## AgCl<sub>4</sub>Cu<sub>3</sub> (#121)
DFT-HSE06 results
volume per atom: 22 Å^3/atom

## B2 CoGa, +1% biaxial strain parallel to (111)
N12-SX results
volume per atom: 12 Å^3/atom
experimental value: unstrained CoGa (Pm-3m): volume = 11.98 Å³/atom (diffraction)

## AuCFeMn (#10)
DFT-PBEsol results
mixing energy relative to Mn<sub>2</sub>AuC and Fe<sub>2</sub>AuC in the R-3m structure: -5.714 meV atom⁻¹
VRH Poisson's ratio: 0.319
longitudinal wave speed c<sub>L</sub> in a polycrystal: 5.152 km/s
polycrystalline transverse sound velocity: 2.654 km/s
Debye temperature from elastic wave velocities: 393.4 K

## AlNbPd (#194)
DFT-PBEsol results
E<sub>f</sub>: -0.5 eV/atom